Pb2SnTiO6 (I4/m), (100) surface, 8.5 Å film by DFT (PBE) → calculated lowest direct bandgap 1.934 eV
InAs, (110)-cut slab, ca. 11 Å thick, outermost arsenic exchanged for antimony by hybrid DFT (HSE06) → calculated lowest direct bandgap 1.047 eV
InGaZnO$_{4}$(11$\bar{2}$0) slab (R3m), 6.6-Å-thick slab by vdW-DF2 → calculated lowest direct bandgap 1.732 eV [lab value: bulk InGaZnO4 (R-3m): band gap 3.27 eV (powder, optical gap)]
hexagonal Y$_{2}$O$_{2}$S(11$\bar{2}$0) slab (P$\bar{3}$m1), 3.8-Å-thick slab by HSE06@PBE → calculated lowest direct bandgap 3.923 eV